Compound & Space group & measured & Method & Result \\
\hline
IrPtGa₄ & I4₁/amd, tetragonal & - & DFT-r2SCAN & real part of the dielectric constant at a wavelength of 633 nm -14; ε″(633 nm) 6.5 \\
CaLaPd2Pt6B2 & P6/mmm & - & DFT-r2SCAN & number of 5d electrons per platinum atom in filled states 8.9; centre of gravity of the occupied Pt 5d states with respect to the Fermi energy -3.79 eV; number of 2p electrons per boron atom in filled states 2.4; centre of gravity of the occupied B 2p states with respect to the Fermi energy -5.34 eV \\
Cs₂Be₂O₃ & P2₁/c, monoclinic & - & DFT-HSE06 & calculated direct band gap 4.87 eV; calculated electronic band gap E_g with SOC included 4.76 eV \\
NpAm₆O₁₂ & R3̄, rhombohedral & - & r2SCAN+U & total magnetic moment per atom 1.95 μB/atom \\
Rb₂SrCdBr₆ & P2₁/c, monoclinic & - & r2SCAN+rVV10 shifted to the HSE06 gap & long-wavelength refractive index 1.77; optical dielectric constant 3.12; real refractive index (589 nm) 1.80; double refraction at long wavelengths 0.004; birefringence value (Δn) at λ = 589 nm 0.005; ν_d 31 \\
BaDyFe₂O₅ & Pmma, orthorhombic & volume = 12.99 Å³/atom (diffraction) & r2SCAN+U & mean atomic volume 13.0 A^3/atom \\
Mg₄SnS₆ & Cc, monoclinic & - & DFT-r2SCAN & mean Bader basin volume V_Bader of Mg 6.5 Å^3; mean Bader basin volume V_Bader of Sn 17.6 Å^3; mean Bader basin volume V_Bader of S 35.2 Å^3 \\
Fe₃Si & Pm3̄m, cubic & - & DFT-r2SCAN & density of states at the Fermi energy 0.48 per eV per atom \\